r2SCAN+D3(BJ) predicts that Sb2Ge3O9 [P63/m] has a unit-cell parameter a of 7.058 Å, a c-axis length of 9.576 Å, a density ρ of 4.867 g cm⁻³, a mean NN distance of 1.778 Å and an avg. interlayer spacing of 4.788 Å. In the lab, it shows a = 7.082, c = 9.562 Å (diffraction).
PBE gives a lead-for-barium substitution (site 1 of 2) in Ba3HfZr2O9 [P4/mmm] (1 out of 6) a unit-cell parameter a of 4.221 Å, a c-axis length of 12.66 Å, a mean dopant-site bond length (CN = 12) of 3.021 Å and a volume change per atom of -0.230 %.
LDA gives a sulfur-for-nitrogen substitution (site 1 of 2) in beta-Si3N4 (1 out of 16) a unit-cell parameter a of 7.694 Å, a c-axis length of 2.936 Å, a mean dopant-site bond length (CN = 3) of 2.134 Å and a volume change per atom of 4.653 %.
PBEsol predicts that CdHgSTe [P3m1] has a unit-cell parameter a of 4.374 Å and a c-axis length of 14.28 Å.
PBE+D3(BJ) gives a mercury-for-antimony substitution (next to 2 S, 1 Se and 3 Te) in Sb2SeSTe [P2/m] (dopant: Hg, 12.5%) a unit-cell parameter a of 6.989 Å, a b-axis length of 4.037 Å, a c-axis length of 9.794 Å, a mean dopant-site bond length (CN = 6) of 3.101 Å and a volume change per atom of -0.955 %.
PBE predicts that an ultrathin sheet of Sb2Te3 has a unit-cell parameter a of 4.294 Å, a b-axis length of 10.78 Å, a mean NN distance of 2.928 Å, a height difference Δz between the highest and lowest atoms of 6.506 Å and a mean Sb–neighbor distance (3 nearest neighbors) of 2.962 Å.
PBE gives a selenium-for-sulfur substitution in sulvanite-type Cu3TaS4 [P-43m] (1 out of 16) a unit-cell parameter a of 5.577 Å, a mean dopant-site bond length (CN = 4) of 2.487 Å and a volume change per atom of 0.560 %.
PBE predicts that Hf3TiC2N2 [P4mm] has a unit-cell parameter a of 3.217 Å and a c-axis length of 9.060 Å.
PBE gives a lutetium-for-zirconium substitution in Pb2ZrTiO6 [P4mm] (1 out of 4) a unit-cell parameter a of 5.634 Å, a c-axis length of 4.608 Å, a mean dopant-site bond length (CN = 5) of 2.176 Å and a volume change per atom of 2.532 %.
PBEsol gives P substituting for S (8-fold site) in RbCu4S3 [P4/mmm] (1 in 12) a unit-cell parameter a of 3.867 Å, a c-axis length of 9.264 Å, a mean dopant-site bond length (CN = 8) of 2.323 Å and a volume change per atom of -0.016 %.
PBEsol gives a molybdenum-for-ruthenium substitution in Ru2CoNiAl4 [R-3m] (1 out of 8) a unit-cell parameter a of 4.131 Å, a c-axis length of 20.22 Å, a mean dopant-site bond length (CN = 8) of 2.565 Å and a volume change per atom of 0.999 %.
r²SCAN gives a rubidium-for-barium substitution in BaMg2P2 [P-3m1] (dopant: Rb, 25%) a unit-cell parameter a of 4.338 Å, a c-axis length of 7.736 Å, a mean dopant-site bond length (CN = 6) of 3.356 Å and a volume change per atom of 0.772 %.
PBE gives a sulfur-for-chlorine substitution in AgCl [R-3m] (biaxial ε∥ = -3% on (111), 12.5% S) a unit-cell parameter a of 3.845 Å, a c-axis length of 10.06 Å, a mean dopant-site bond length (CN = 6) of 2.595 Å and a volume change per atom of -0.840 %.
r²SCAN gives Mg substituting for Ag (site 3 of 8) in Ag12Sn3Sb [Pmm2] (8.33% Mg) a unit-cell parameter a of 4.799 Å, a b-axis length of 6.009 Å, a c-axis length of 10.61 Å, a mean dopant-site bond length (CN = 12) of 3.002 Å and a volume change per atom of 0.736 %.
PBEsol gives trigonal LiNbO3 a unit-cell parameter a of 5.130 Å, a density ρ of 4.676 g cm⁻³, a mean NN distance of 1.916 Å and a mean Nb–neighbor distance (6 nearest neighbors) of 1.999 Å. In experiments on it, a = 5.15, c = 13.864 Å (single crystal, congruent composition, Li/Nb = 0.944) and the density is 4.64 g/cm³ (trigonal 3m, single crystal).
r²SCAN predicts that HfO2 [P42/nmc] has a unit-cell parameter a of 3.561 Å and a c-axis length of 5.174 Å.